DFT results

PET-OMat-S (machine-learned potential) predicts that cesium gold bromide (Cs4AuBr3) (Cmmm) has a V/N of 51 Å³ per atom.
rVV10 gives CS14 (R-3m) (at 6 GPa) a V/N of 20 Å³ per atom. When CS14 (R-3m) at ambient pressure is measured, the volume is 25.30 Å³/atom (diffraction).
optB88-vdW predicts that the Cd-Al compound Cd2Al (P-62m) has a V/N of 22 Å³ per atom.
SevenNet-0 (machine-learned potential) predicts that LiSr2AuO4 (P4/mmm) has a V/N of 14 Å³ per atom.
PET-MAD-S 1.6 (machine-learned potential) gives Pb3Mg2S3Se2 (R3m) a V/N of 24 Å³ per atom.
DFT-r2SCAN gives Cl5FGaTl (P1) a V/N of 22 Å³ per atom.
r²SCAN+D3(BJ) gives SrCaCd (P4/nmm) a V/N of 37 Å³ per atom.
PET-OMAD-S (machine-learned potential) gives the Mg-Zn-Al compound Mg6ZnAl (Pm-3) a V/N of 20 Å³ per atom.
DFT-PBEsol gives the Lu-Zn-Ga compound Lu3Zn2Ga (P4/mmm) a V/N of 20 Å³ per atom.
SevenNet-0 (machine-learned potential) predicts that the Ti-Ni-Ir-Sn compound TiNiIrSn (I-4m2) has a V/N of 15 Å³ per atom.
WC gives cesium lithium zinc sulfide (CsLiZnS2) (I-4m2) a V/N of 22 Å³ per atom.
DFT-r2SCAN predicts that Ca4Nb2Se9 (P63/m) has a V/N of 28 Å³ per atom.